Measurements on unstrained CuI (zincblende, F-43m) find a band gap of 3.1 eV. gamma-CuI (space group F-43m) (-1.5% biaxial strain in the (111) plane) was studied in r²SCAN, where its calculated energy band gap equals 1.6 eV.
Within optB86b-vdW, defect pyrochlore CsO6W2 (remark: doubtful: it includes the strain energy of another functional's geometry) is found to have a ΔEf of -2.4 eV atom⁻¹.
tetragonal As4CZr4 (space group I4/mmm) (pressurized to 1.5 GPa) was studied in GGA-PBEsol, where its unit-cell edge length a equals 4.617 Å, its cell length c equals 21.30 Å, its theoretical density equals 4.949 g/cm³, its average distance from each atom to its closest neighbor equals 2.487 Å, its min. As–1NN distance equals 2.571 Å and its distance from As to its farthest first-shell neighbor equals 2.813 Å.
When O5Ta2 (phase not stated) is measured, the band gap is 4.0 eV (n-type). Within PBE+rVV10L, orthorhombic O5Ta2 (space group Cmmm) (+1.6% axial strain in the [010] direction) is found to have a calculated energy band gap of 2.2 eV.
Within r2SCAN+rVV10, monoclinic Ir3RuSi8 (space group C2/m) is found to have a DOS near EF (about ±0.4 eV) of 0.394 states/eV per atom.
Within Stillinger-Weber (force field), trigonal Cd3S5SeZn3 (space group P3m1) is found to have a bulk modulus B0 of 74 GPa.
Measurements on MgO4Zn3 (alloy, P63mc) find a band gap of 3.83 eV (film, optical absorption). trigonal MgO4Zn3 (space group P3m1) (+0.8% isotropic strain within the (0001) plane) was studied in HSE06@PBE, where its calculated energy band gap equals 3.0 eV.
As measured, Al2Ca (Fd-3m) has a formation enthalpy of -100 kJ/mol. Within GGA-PBE, tetragonal Al2Ca (space group I4/mmm) is found to have a ΔEf of -0.1 eV atom⁻¹.
Within GGA-PBEsol, SrCaNi4As4 (space group C2/m) (+3% uniaxial strain along [100]) is found to have a calculated energy band gap of 0.0 eV.
trigonal GeNb2 (space group P-3m1) was studied in GGA-PBEsol, where its ΔEf equals 0.0 eV atom⁻¹.
tetragonal AlInSb2 (space group P-4m2) was studied in SCAN (remark: without LO-TO splitting), where its maximum zone-center phonon frequency (no LO-TO splitting) equals 310 cm^-1.
Within r2SCAN+D3(BJ)-ATM, hexagonal Mo2N3Ta (space group P-6m2) is found to have a calculated energy band gap of 0.0 eV.